With PBEsol, we obtain for SrGeSSe (P4/mmm) an orientationally averaged effective hole mass (harmonic average) of 0.126 m_e.
Calculations on the Mg-Ta-Pt compound MgTaPt6 (Cmmm) with PBEsol yield an electronic density of states near the Fermi level (within about 0.4 eV) of 0.845 states/eV per atom, a Voigt–Reuss–Hill shear modulus of 99.11 GPa, a Young's modulus (Voigt–Reuss–Hill average) of 262.2 GPa, a highest Γ-point phonon frequency of the simulation cell of 282.1 cm⁻¹, a mixing energy relative to TaPt3 and MgPt3 in the I4/mmm structure of -1.372 meV per atom and a ν_H of 0.323.
Calculations on KRbI2O6 (Pm) with r2SCAN+rVV10 yield a formation energy of -1.14 eV atom⁻¹.
Calculations on Mg4Ta2O9 (magnesium tantalum oxide) (P6_3/m) with r2SCAN+D3(BJ)-ATM yield a calculated min. direct gap of 5.008 eV.
With r2SCAN, we obtain for Cd2Nb2O7 (Fd-3m) a density of 6.192 g/cm^3, a ⟨d_NN⟩ of 2.045 angstrom, a lattice parameter a of 10.39 angstrom and an avg. NN distance at the Nb site (6 neighbors) of 1.969 angstrom. When Cd2Nb2O7 (Fd-3m) is measured, the density is 6.2 g/cm³ (cubic) and a = 10.37 Å (diffraction).
Calculations on Sc2InAl2N5 (scandium indium aluminum nitride) (I4mm) with MS1 yield an orientationally averaged effective hole mass (harmonic average) of 0.546 m_e.
Calculations on Hg5S4Se (I4/mmm) with r2SCAN yield a density of 9.307 g/cm^3, a ⟨d_NN⟩ of 2.748 angstrom, a lattice parameter a of 3.918 angstrom, a cell length c of 28.13 angstrom and an avg. NN distance at the Hg site (6 neighbors) of 2.785 angstrom.
With HSE06, we obtain for Sr2AuN (strontium gold nitride) (R-3m) (with the lattice vectors of Ca2AuN) a calculated energy gap of 0.73 eV.
With HSE06, we obtain for K2AlGaTe4 (I-42m) (remark: without LO-TO splitting) an ω_max(Γ) of 322 cm⁻¹.
With vdW-DF, we obtain for hydrogen (Pa-3) (at p = 3 GPa) (remark: without LO-TO splitting) an ω_max(Γ) of 4387 cm⁻¹. Measurements on H2 (P63/mmc) at ambient pressure find a highest zone-centre phonon of 4150 cm⁻¹ (coherent Raman spectroscopy of the Q1(0) vibron).
Calculations on rubidium cyanamide (C2/m) with r2SCAN50 yield a calculated energy gap of 6.86 eV.
With MS-PBEl, we obtain for Ti3GeN2 (P6_3/mmc) an electronic density of states near the Fermi level (within about 0.4 eV) of 0.432 states/eV per atom.